DFT results

Q: What does DFT-HSE06 give for Ba1 Mn4 O7 (space group P6₃/m) (remark: not the ground state; doubtful: it includes the strain energy of another functional's geometry)?
A: The formation energy is -2.00 eV/atom.

When TaPd3 (I4/mmm) is measured, the formation enthalpy is -144.4 kJ/mol (direct synthesis calorimetry at 1473 K).
Q: What does DFT-r2SCAN give for D022 TaPd₃?
A: The formation energy is -0.49 eV/atom.

Task: estimate the DFT-r2SCAN result for Cd1 Li2 S4 Si1 (space group I4̄2m).
Answer: formation energy -1.14 eV/atom

Q: What does DFT-r2SCAN give for Al1 Cu1 Pt2 (space group Cmmm)?
A: The formation energy is -0.71 eV/atom.

Q: What does DFT-r2SCAN give for Hf6CdBi2 (space group P-62m)?
A: The formation energy is -0.08 eV/atom.

Q: What does DFT-PBEsol give for Re1 S1 Te1 (space group P6̄m2) (remark: doubtful: it includes the strain energy of another functional's geometry)?
A: The formation energy is 0.02 eV/atom.

Q: What does SevenNet-0 (machine-learned potential) give for La2CuO4 (space group Cmce)?
A: The formation energy is -2.62 eV/atom.

Task: estimate the SevenNet-l3i5+D3(BJ) (machine-learned potential) result for Ag2 Bi2 O2 S1 Se1 (space group P4mm).
Answer: formation energy -0.71 eV/atom

Q: What does DFT-HSE06 give for AlB6P7 (space group R3)?
A: The formation energy is -0.40 eV/atom.

Task: estimate the MACE-MPA-0 (machine-learned potential) result for NiAg2Sn3 (space group P3m1).
Answer: formation energy 0.13 eV/atom

Q: What does SevenNet-l3i5 (machine-learned potential) give for Cu2 Ni1 Ta1 (space group Pmmn)?
A: The formation energy is -0.09 eV/atom.

Q: What does DFT-r2SCAN give for Cd4HgO5 (space group C2/m)?
A: The formation energy is -1.06 eV/atom.

Task: estimate the DFT-HSE06 result for Al4 Cu2 Rh1 (space group C2/m).
Answer: formation energy -0.34 eV/atom

Q: What does MS-B86bl give for CsRbBa2P2 (space group P-4m2)?
A: The formation energy is -0.60 eV/atom.

Task: estimate the DFT-r2SCAN result for Au2HgSiS3Te (space group Cm) (remark: doubtful: it includes the strain energy of another functional's geometry).
Answer: formation energy -0.20 eV/atom

Task: estimate the r²SCAN+D3(BJ) result for ZrSn2Te6 (space group P-31c).
Answer: formation energy -0.39 eV/atom

Task: estimate the DFT-r2SCAN result for Ag1 Al2 Ni6 (space group Fmmm) (remark: doubtful: it includes the strain energy of another functional's geometry).
Answer: formation energy -0.18 eV/atom

Task: estimate the DFT-PBEsol result for TiPd5Si (space group P4/mmm).
Answer: formation energy -0.72 eV/atom

Q: What does PET-OMat-S (machine-learned potential) give for Mg4 N2 Se1 (space group Cmcm)?
A: The formation energy is -0.81 eV/atom.

Q: What does DFT-HSE06 give for Ge3 Hf1 (space group Cmcm) (remark: doubtful: it includes the strain energy of another functional's geometry)?
A: The formation energy is -0.28 eV/atom.

Task: estimate the DFT-PBEsol result for Ir4 Nb5 Pd1 (space group P4/mmm).
Answer: formation energy -0.51 eV/atom

Task: estimate the SevenNet-l3i5 (machine-learned potential) result for KMgCl3 (space group Pm-3m).
Answer: formation energy -1.93 eV/atom

Q: What does rev-vdW-DF2 give for Mo1 Pt1 Te4 (space group C2/m)?
A: The formation energy is -0.13 eV/atom.

Q: What does DFT-HSE06 give for YPS (space group Pnma) (remark: doubtful: it includes the strain energy of another functional's geometry)?
A: The formation energy is -1.74 eV/atom.